With rev-vdW-DF2, we obtain for Ni2Cl3Br in C2/m (+1% biaxial strain in the (001) plane) a maximum first-shell bond length around nickel of 2.517 Å and a strain perpendicular to the (001) plane of -0.722 %.
With rSCAN, we obtain for rhombohedral Sc$_{2}$In$_{2}$BN$_{5}$ in R3m, rhombohedral a calculated bandgap energy of 1.33 eV.
With r2SCAN meta-GGA, we obtain for monoclinic Zr$_{4}$GeP$_{7}$ in Pm, monoclinic an E$_{f}$ of -1.03 eV atom⁻¹.
Calculations on tetragonal MgCoNi$_{2}$C in P4/mmm, tetragonal with SevenNet-0 (machine-learned potential) (remark: without LO-TO splitting) yield a highest phonon wavenumber at q = 0 (without LO–TO splitting) of 462 1/cm.
Calculations on trigonal Cd$_{5}$ZnS$_{5}$Se in P3m1, trigonal (under 0.5 GPa pressure) with r2SCAN meta-GGA yield a mean atomic volume of 24.8 Å^3/atom.
With DFT (PBEsol), we obtain for tetragonal Ru$_{5}$Co$_{4}$Ni in P4/mmm, tetragonal (remark: doubtful) a magnetization M of 0.62 μB per atom.
With DFT (PBEsol), we obtain for Co2PdSi6 in P-3m1 a mean atomic volume of 13.6 Å^3/atom.
With DFT (PBE), we obtain for Mg5ZnO6 in P2/m (+0.75% shear strain between [001] and [100]) a low-frequency dielectric constant of 12.7.
Calculations on rhombohedral Bi$_{3}$SbTe$_{6}$ in R3m, rhombohedral (biaxial ε$_{∥}$ = -1%, (0001) plane) with GFN1-xTB (tight binding) yield a mean atomic volume of 29.9 Å^3/atom.
When Ni (Fm-3m) is measured, the bulk modulus is 186 GPa (isothermal). Calculations on fcc Ni with DFT (PBE) yield an incompressibility of 195 GPa.
With PET-MAD-S 1.6 (machine-learned potential), we obtain for trigonal YSc$_{2}$In$_{3}$N$_{6}$ in P3m1, trigonal (biaxial ε$_{∥}$ = -1%, (0001) plane) a mean atomic volume of 12.3 Å^3/atom.
As measured, unstrained TaN (P-62m) has a volume of 11.34 Å³/atom (diffraction). With PET-OMAD-S (machine-learned potential), we obtain for epsilon-TaN in P-62m, hexagonal (biaxial ε$_{∥}$ = +3%, (0001) plane) a mean atomic volume of 11.8 Å^3/atom.
With DFT (PBEsol), we obtain for Au2GaAl3 in Pmmm (remark: doubtful: it includes the strain energy of another functional's geometry) an E$_{f}$ of -0.12 eV atom⁻¹.
Calculations on WZ AlAs with DFT (PBEsol) yield a wavenumber of the lowest-lying optical phonon at the Brillouin zone centre (negative if imaginary) of 66.76 1/cm.
With r2SCAN+D3(BJ), we obtain for HfTe2 in Pa-3 a mean atomic volume of 29.3 Å^3/atom.
Calculations on monoclinic GaAlNP in Pm, monoclinic with PET-OMat-S (machine-learned potential) yield a Debye temperature from elastic wave velocities of 513.8 K.
With r2SCAN meta-GGA, we obtain for cubic K$_{3}$Sb in Fm-3m, cubic (under 3 GPa pressure) (remark: doubtful) a hole effective mass (harmonic mean over directions) of 1.000 m_e.
With GFN1-xTB (tight binding), we obtain for Ga8As7P in P3m1 (-0.8% biaxial strain in the (0001) plane) a ΔE vs. the undeformed cell of 1.257 meV per atom and a half-trace of the in-plane stress tensor (compression negative) of -1.056 GPa.
With DFT (PBE), we obtain for tetragonal Ba$_{2}$ZrSnO$_{6}$ in P4/mmm, tetragonal an electron band mass of 0.28 m_e.
Calculations on trigonal Hf$_{2}$ZrSe$_{4}$Te$_{2}$ in P3m1, trigonal ((0001) biaxial strain, ε$_{∥}$ = +2%, ε$_{⊥}$ = 0) with r2SCAN+D3(BJ) yield an average DOS within approximately ±0.2 eV of the Fermi level of 0.180 states/eV per atom, a ΔE vs. the undeformed cell of 6.970 meV per atom and a half-trace of the in-plane stress tensor (compression negative) of 2.151 GPa.
With DFT (PBE), we obtain for hexagonal Ta$_{2}$NbN$_{3}$ in P-6, hexagonal an elastic stiffness c44 of 179.8 GPa, a VRH Poisson's ratio of 0.248, a polycrystalline longitudinal sound velocity of 6.671 km s⁻¹, a transverse elastic wave velocity in the polycrystal of 3.860 km s⁻¹ and a Debye temperature from elastic wave velocities of 564.9 K.
With DFT (PBE), we obtain for Hf4Al2CN in P-3m1 an average DOS within approximately ±0.2 eV of the Fermi level of 0.368 states/eV per atom.
Calculations on Ge3Si3N8 in R-3m with PET-OMat-S (machine-learned potential) yield a shear modulus (VRH average) of 209.4 GPa, an E$_{Hill}$ of 494.4 GPa, an elastic stiffness c11 of 570.3 GPa, an elastic stiffness c12 of 123.6 GPa, an elastic stiffness c13 of 77.23 GPa and an elastic stiffness c33 of 624.5 GPa.
With rSCAN, we obtain for trigonal AuCrTe$_{2}$ in P-3m1, trigonal an average DOS within approximately ±0.2 eV of the Fermi level of 0.338 states/eV per atom, a Fermi velocity averaged over the Fermi surface of 5.583 10⁵ m/s, a spin polarisation near the Fermi level of 35.19 % and a maximum atom-resolved spin moment of 3.500 μB.